formula  symmetry  system  observed  method  remark  result
orthorhombic PtSi  -  -  density 12.394 g/cm³ (MnP type, X-ray density), a = 5.577, b = 3.587, c = 5.916 Å (diffraction, on the paper's own axes)  GGA-PBE  -  mass density 12.06 g cm⁻³; avg. NN distance r_NN 2.437 Å; unit-cell edge length a 5.655 Å; b lattice parameter 3.636 Å; unit-cell parameter c 5.979 Å; mean bond length between the Pt site and its 10 nearest neighbours 2.696 Å
Rb₂LiBiCl₆  P4/mmm  -  -  PET-MAD-S 1.6 (machine-learned potential)  -  G_VRH 11.65 GPa; VRH Young's modulus 29.70 GPa; elastic stiffness coefficient c11 61.97 GPa; elastic stiffness coefficient c12 11.47 GPa; elastic stiffness coefficient c13 9.83 GPa; elastic stiffness coefficient c33 26.84 GPa
ordered W₀.₅Mo₀.₅Se₂  P3̄m1  -  -  rev-vdW-DF2  -  mass density 8.002 g cm⁻³; avg. NN distance r_NN 2.540 Å; unit-cell edge length a 3.302 Å; unit-cell parameter c 26.18 Å; mean bond length between the Se site and its 3 nearest neighbours 2.540 Å
Rb₄GeS₄  P4̄3m  under biaxial strain of -4.5% in the (001) plane  -  GGA-PBEsol  -  V/N 29 Å^3/atom
Heusler Ni₂MnSn  Fm3̄m  -2.25% biaxial strain parallel to (111), zero out-of-plane strain  -  GGA-PBE  -  density of states N(E) averaged over approximately E_F ± 0.2 eV 0.622 states/eV per atom; avg. Fermi velocity v_F 4.575 10⁵ m/s; spin polarization around the Fermi energy -29.84 %; maximum local spin moment 3.747 μB
hexagonal BN  -  -  BN (hexagonal (h-BN), P63/mmc): smallest direct gap 6.4 eV (film, 300 K, photocurrent spectroscopy)  DFT-LDA  -  calculated minimum direct energy gap 3.482 eV
ordered FeCo₂In₀.₅Al₀.₅  R3̄m  under biaxial strain of +2.4% in the (0001) plane  -  GGA-PBEsol  -  total magnetic moment per atom 1.3 μB/atom
KCu2NbSe4  Ama2  at 1 GPa  -  SCAN  doubtful  direction-averaged hole mass m_h (harmonic mean) 1.029 m₀
Ge4SSe3  P21  -2.4% uniaxial strain along [010]  GeS0.25Se0.75 (alloy, Pnma): band gap 1.27 eV (nanostructure, diffuse reflectance)  HSE06@PBE  -  calculated bandgap 1.1 eV
ordered Pb₂SnS₂Te₀.₅Se₀.₅  Amm2  under biaxial strain of -0.5% in the (001) plane  -  GGA-PBE  -  V/N 30 Å^3/atom
InB₄P₅  Cm  -  -  GGA-PBEsol  -  density of states N(E) averaged over approximately E_F ± 0.2 eV 0.094 states/eV per atom
ordered VW₀.₅Mo₀.₅S₄  P6̄m2  -  -  rev-vdW-DF2  -  formation energy from the elements -1.0 eV atom⁻¹
CaCdSi₂O₆  C2/c  -  -  SevenNet-l3i5 (machine-learned potential)  -  G_VRH 31.65 GPa; VRH Young's modulus 83.14 GPa; Poisson's ratio (Voigt–Reuss–Hill average) 0.314; longitudinal sound velocity v_l (polycrystalline) 5.416 km/s; transverse sound velocity v_t of the polycrystalline aggregate 2.823 km/s; Θ_D (elastic) 402.7 K
LaScNb₂O₈  C2  -  -  DFT-LDA  -  V/N 12 Å^3/atom
Rh3PtNi2Al6  P4mm  -2.25% biaxial strain in the (001) plane  -  GGA-PBEsol  -  V/N 13 Å^3/atom
SiC  P6₃/mmc  uniaxially strained by -1% along [112̄0]  -  GGA-PBE  -  lowest zone-center optical phonon frequency (negative if imaginary) 157.0 cm⁻¹
L12 Ag₃Au  -  -  -  WC  doubtful  avg. Fermi velocity v_F 10.78 10⁵ m/s
SnSiGe2  P3m1  +0.75% biaxial strain in the (0001) plane  -  DFT-LDA  -  calculated bandgap 0.0 eV
ordered Hf₀.₅Ti₀.₅Si₂  Amm2  uniaxial ε_[100] = +2%, ε_⊥ = 0  -  MACE-MPA-0 (machine-learned potential)  -  elastic strain energy 6.172 meV per atom; axial stress under uniaxial loading (tensile positive) 6.319 GPa
Fe₃Ni₅  Pmm2  under biaxial strain of -1% in the (001) plane  -  DFT-LDA  -  total magnetic moment per atom 1.3 μB/atom
RuCoSi₄  R3̄m  pressure: 10 GPa  -  GGA-PBEsol  -  V/N 13 Å^3/atom
ordered YSc₀.₅In₀.₅N₂  R3̄m  -  -  GGA-PBEsol  -  V/N 13 Å^3/atom
InTe  -  two-dimensional crystal  -  GGA-PBE  -  E_vac − E_CBM 4.1 eV
ordered Zr₀.₅Ti₀.₅O₂  P4̄m2  -  Zr0.5Ti0.5O2 (alloy, Pbcn): band gap 3.65 eV (diffuse reflectance at room temperature)  HSE  -  calculated bandgap 4.0 eV